[PET-OMAD-S (machine-learned potential)] PtTaRu2 in Fm-3m, cubic (remark: without LO-TO splitting): ω_max(Γ) = 162 cm^-1
[PBEsol] YIn3N4 in R-3m, rhombohedral, at the lattice parameters of YSc3N4 (remark: without LO-TO splitting): ω_max(Γ) = 634 cm^-1
[PET-OMat-S (machine-learned potential)] AgAuTe in Cmcm, orthorhombic (remark: doubtful: it relaxed to a cell whose proportions differ from the given one's by over 8%; without LO-TO splitting): ω_max(Γ) = 183 cm^-1
[PBEsol] bismuth arsenate (BiAsO4) in Cmmm, orthorhombic (remark: without LO-TO splitting): ω_max(Γ) = 684 cm^-1
[rigid-ion Morse (force field)] Ba2ZrTiO6 in Fm-3m, cubic, +2% (001) biaxial strain (remark: without LO-TO splitting): ω_max(Γ) = 835 cm^-1
[PBE+D3(BJ)] cadmium chloride (CdCl2) in R-3m, rhombohedral, -1% [11-20] uniaxial strain (remark: without LO-TO splitting): ω_max(Γ) = 225 cm^-1
[LDA] tetragonal cesium superoxide (remark: without LO-TO splitting): ω_max(Γ) = 1204 cm^-1; vs lab value: highest zone-centre phonon 1134 cm⁻¹ (powder, 295 K, Raman)
[PBEsol] AgAsO3 in R3m, rhombohedral (remark: without LO-TO splitting): ω_max(Γ) = 872 cm^-1
[MACE-MPA-0 (machine-learned potential)] Mo2MnFe in P4/mmm, tetragonal (remark: without LO-TO splitting): ω_max(Γ) = 192 cm^-1
[PBEsol] CdZnS2 in P3m1 (remark: without LO-TO splitting): ω_max(Γ) = 325 cm^-1
[PBE] Cd3S2Te in P3m1, trigonal, -3% (0001) biaxial strain (remark: without LO-TO splitting): ω_max(Γ) = 282 cm^-1
[PET-OMat-S+D3(BJ) (machine-learned potential)] TaNbV2O10 in Pm (remark: without LO-TO splitting): ω_max(Γ) = 941 cm^-1
[PBEsol] InGaSTe2, sheet (remark: without LO-TO splitting): ω_max(Γ) = 274 cm^-1
[GFN1-xTB (tight binding)] alpha-titanium, sheared by +1.8% between the [0001] and [1-100] axes (remark: without LO-TO splitting): ω_max(Γ) = 305 cm^-1
[r2SCAN] WSSe, sheet, +2% equibiaxial in-plane strain (remark: without LO-TO splitting): ω_max(Γ) = 410 cm^-1
[PBE+D3(BJ)] platinum ditelluride (PtTe2) in P-3m1, trigonal, -2% (10-10) biaxial strain (remark: without LO-TO splitting): ω_max(Γ) = 176 cm^-1
[PET-MAD-S 1.6+D3(BJ) (machine-learned potential)] antimony telluride (Sb2Te3) in R-3m, rhombohedral, -2% (0001) biaxial strain (remark: without LO-TO splitting): ω_max(Γ) = 187 cm^-1; vs lab value: unstrained Sb2Te3 (rhombohedral, R-3m): highest zone-centre phonon 165 cm⁻¹ (Raman spectroscopy)
[r2SCAN+D4] hexagonal gallium telluride in P63/mmc, hexagonal (remark: without LO-TO splitting): ω_max(Γ) = 288 cm^-1; vs lab value: GaTe (P63/mmc): highest zone-centre phonon 287 cm⁻¹ (by Raman spectroscopy, on a film)
[SevenNet-l3i5+D3(BJ) (machine-learned potential)] Sn2GeSiO8 in Cmmm (remark: without LO-TO splitting): ω_max(Γ) = 792 cm^-1
[vdW-DF-C09] wurtzite AlN in P63mc (remark: without LO-TO splitting): ω_max(Γ) = 708 cm^-1; vs lab value: AlN (F-43m): highest zone-centre phonon 646 cm⁻¹ (film, infrared spectroscopic ellipsometry)
[LDA] WMoSe4 in P-6m2, hexagonal, (0001) in-plane biaxial strain of +2.4%, no out-of-plane cell relaxation (remark: without LO-TO splitting): ω_max(Γ) = 342 cm^-1
[LDA] NaInF4 in R-3m, rhombohedral (remark: without LO-TO splitting): ω_max(Γ) = 485 cm^-1
[PBE] B2 TiRu in Pm-3m, +2.4% uniaxial strain along [110], other dimensions held (remark: without LO-TO splitting): ω_max(Γ) = 214 cm^-1
[LAK] NaCl-type hafnium carbide (remark: without LO-TO splitting): ω_max(Γ) = 409 cm^-1
[r2SCAN] Lu2AgTl in Fm-3m, cubic, under 3 GPa (remark: doubtful: the pseudopotential, basis or grid may have caused an error; without LO-TO splitting): ω_max(Γ) = 106 cm^-1
[PBEsol] HfZrGeSnO8 in I-4 (remark: without LO-TO splitting): ω_max(Γ) = 738 cm^-1
[MACE-MPA-0 (machine-learned potential)] VMn2Tl in Fm-3m, cubic (remark: without LO-TO splitting): ω_max(Γ) = 191 cm^-1
[PET-OMat-S (machine-learned potential)] sodium auride (NaAu) in Fd-3m, cubic, at the lattice parameters of NaIn (remark: without LO-TO splitting): ω_max(Γ) = 133 cm^-1
[r2SCAN] Al3As2Sb in P3m1, trigonal, (0001) in-plane biaxial strain of +1%, no out-of-plane cell relaxation (remark: without LO-TO splitting): ω_max(Γ) = 373 cm^-1
[PET-OMat-S (machine-learned potential)] WSeTe, sheet, +1% equibiaxial in-plane strain (remark: without LO-TO splitting): ω_max(Γ) = 272 cm^-1
[PBE+D3(BJ)] potassium sulfide (K2S) in Fm-3m, cubic (remark: without LO-TO splitting): ω_max(Γ) = 173 cm^-1
[SevenNet-0 (machine-learned potential)] SnSiO4 in I-4m2 (remark: without LO-TO splitting): ω_max(Γ) = 825 cm^-1